{"formula": "LuRbTe₂", "sg": "R-3m", "xc": "DFT-PBEsol", "bulk modulus [GPa]": 31}
{"formula": "Ge₇PbSn₄", "sg": "P3m1", "xc": "GFN1-xTB (tight binding)", "lowest optical phonon at the zone centre (negative if imaginary) [cm⁻¹]": 20.78}
{"formula": "MgGa2O4", "sg": "Cmcm", "xc": "MACE-MPA-0 (machine-learned potential)", "bulk modulus [GPa]": 174, "experiment": "MgGa2O4 (spinel, Fd-3m): bulk modulus = 192 GPa (derived from measured elastic constants)"}
{"formula": "GeSiTi", "sg": "C2/c", "xc": "hybrid DFT (HSE06)", "calculated band gap [eV]": 0.00}
{"formula": "AlGaNP", "sg": "Cc", "xc": "DFT (r2SCAN)", "formation energy [eV/atom]": -0.74}
{"formula": "AsCu₃Te₄", "sg": "I-42m", "xc": "DFT-PBEsol", "bulk modulus [GPa]": 60}
{"formula": "AlIrLiTa", "sg": "F-43m", "xc": "PET-OMat-S (machine-learned potential)", "lowest optical phonon at the zone centre (negative if imaginary) [cm⁻¹]": 170.3, "mean lattice thermal conductivity at 300 K [W/(m K)]": 30.13, "mean lattice thermal conductivity at 300 K with a single isotope of each element [W/(m K)]": 30.35}
{"formula": "Ba2MgReO6", "sg": "Fm-3m", "xc": "DFT-PBEsol", "density [g/cm³]": 7.420, "mean distance to the nearest neighbour [Å]": 2.131, "lattice constant a [Å]": 8.043, "mean distance from the Re site to its 6 nearest neighbours [Å]": 1.933, "experiment": "a = 8.085 Å (diffraction)"}
{"formula": "LaZn₆Zr", "sg": "P-6m2", "xc": "r²SCAN+D3(BJ)-ATM", "volume [Å³/atom]": 18.1}
{"formula": "AsBGaN", "sg": "Amm2", "xc": "r²SCAN+D3(BJ)", "volume [Å³/atom]": 16.3}
{"formula": "AsGaIn₂Sb₂", "sg": "P3m1", "xc": "SevenNet-0+D3(BJ) (machine-learned potential)", "shear modulus (Hill average) [GPa]": 13.55, "Young's modulus (Hill average) [GPa]": 36.88, "elastic constant C11 [GPa]": 61.45, "elastic constant C12 [GPa]": 34.59, "elastic constant C13 [GPa]": 34.30, "elastic constant C33 [GPa]": 69.48}
{"formula": "HfPb2", "sg": "Cmcm", "xc": "MACE-MPA-0 (machine-learned potential)", "lowest optical phonon at the zone centre (negative if imaginary) [cm⁻¹]": 30.35}